With DFT (PBE), we obtain for HfSiGe2 (P-4m2) a volume per atom of 25.3 Å³ per atom. When ZrSrO3 (Pnma) is measured, the volume is 13.79 Å³/atom (diffraction). With WC, we obtain for cubic perovskite ZrSrO3 a volume per atom of 14.1 Å³ per atom. Calculations on In2Sc4BN7 (Imm2) with SCAN (remark: doubtful: it includes the strain energy of another functional's geometry) yield a formation energy per atom of -0.92 eV per atom. Calculations on In2CuLiSe4 (I-4) ((001) in-plane biaxial strain of -1.2%) with DFT (PBE) yield a lattice parameter a of 5.857 Å, a c lattice constant of 12.06 Å, a calculated density of 4.942 g/cm³, an average nearest-neighbor distance of 2.502 Å, a smallest first-neighbour distance of selenium of 2.440 Å and a longest center-to-vertex distance in the Se coordination polyhedron of 2.640 Å. With revPBE, we obtain for CoIrCuTa (Pmmm) (remark: doubtful) a density of states N(E) averaged over approximately E_F ± 0.2 eV of 0.213 states/eV per atom. With DFT (PBE), we obtain for AlInScN3 (Imm2) (uniaxial strain ∥ [100]: -1.5%, transverse dimensions constant) a calculated lowest direct band-gap energy E_dir of 1.930 eV. When unstrained VLaO3 (distorted perovskite, Pnma) is measured, the ordered moment is 1.3 μB (for V, neutron scattering). Calculations on GdFeO3-type VLaO3 ((001) in-plane biaxial strain of -1%) with DFT (PBE) yield a density of states N(E) averaged over approximately E_F ± 0.4 eV of 0.491 states/eV per atom, an electron spin polarization in an energy window around E_F of 96.04 %, a maximum local spin moment of 1.752 μB, an elastic strain energy of 2.044 meV atom⁻¹ and a half-trace of the in-plane stress tensor (compression negative) of -2.401 GPa. With DFT (PBE), we obtain for Ti2CaBaO6 (Amm2) ((001) plane strained biaxially by +2%, remaining dimensions unchanged) an electron band mass of 0.92 m_e. With hybrid DFT (HSE06), we obtain for LiSrTiH6 (F-43m) (-2% uniaxial strain along [111]) (remark: doubtful: the cells may be in different spin or electronic states, so their differences needn't come from the stated change) a maximum local spin moment of 0.846 μB. With PBE+U, we obtain for TiHfFe2O6 (R3) (at p = 4.5 GPa) a net spin moment of 0.80 μB per atom. With DFT (PBEsol), we obtain for AlInO3 (P63/mmc) (-1% uniaxial deformation along [0001]) an elastic strain energy of 0.861 meV atom⁻¹ and a uniaxial tensile stress (negative in compression) of -2.318 GPa. With MACE-MPA-0 (machine-learned potential), we obtain for MgCu5O6 (P3m1) a VRH shear modulus G of 18.78 GPa, an aggregate Young's modulus Y (VRH) of 53.71 GPa, an elastic stiffness constant C11 of 163.7 GPa, an elastic stiffness constant C12 of 134.5 GPa, an elastic stiffness constant C13 of 102.8 GPa and an elastic stiffness constant C33 of 156.8 GPa. With DFT-LDA, we obtain for MnTiSr2O6 (P4/mmm) (ordered P4/mmm structure with 33% unlike-atom pairs) a net spin moment of 0.30 μB per atom. Calculations on Ti2ZrPb3O9 (Pm) (-0.5% uniaxial deformation along [010]) with DFT (PBE) (remark: doubtful) yield an electron band mass of 0.95 m_e. With PBE+U, we obtain for AlEu2NaP2 (Ibam) a formation energy per atom of -0.63 eV per atom. With RPBE, we obtain for a sheet of TiSTe (remark: doubtful) a work function of 4.99 eV. Calculations on Al2MnO4 spinel (Fd-3m) ((001) in-plane biaxial strain of -0.8%) with DFT (r2SCAN) yield a volume per atom of 9.7 Å³ per atom. With optB88-vdW, we obtain for Ni2Hf3Si3 (Cmcm) a density of states N(E) averaged over approximately E_F ± 0.4 eV of 0.473 states/eV per atom. With rev-vdW-DF2, we obtain for Mo4Se3Te5 (Pm) (at p = 4 GPa) a volume per atom of 22.1 Å³ per atom. Calculations on NiIrGeSi (Pm) ((001) in-plane biaxial strain of -0.75%) with rev-vdW-DF2 yield a volume per atom of 14.0 Å³ per atom. Calculations on AlIn3P3As (P3m1) (+1.5% uniaxial deformation along [0001]) with PET-OMat-S (machine-learned potential) yield a volume per atom of 25.9 Å³ per atom. Calculations on SnGe2C (R3m) with MACE-MPA-0 (machine-learned potential) yield a VRH shear modulus G of 33.13 GPa, an aggregate Young's modulus Y (VRH) of 88.73 GPa, an elastic stiffness constant C11 of 141.4 GPa, an elastic stiffness constant C12 of 79.55 GPa, an elastic stiffness constant C13 of 56.52 GPa and an elastic stiffness constant C33 of 158.8 GPa. With DFT (PBE), we obtain for a sheet of ZrHfSeS3O2 (remark: doubtful) an ionisation energy of 5.26 eV. With PBE+D3(BJ), we obtain for Zr2WMoS8 (P3m1) (-0.75% uniaxial strain along [1-100]) a volume per atom of 19.3 Å³ per atom.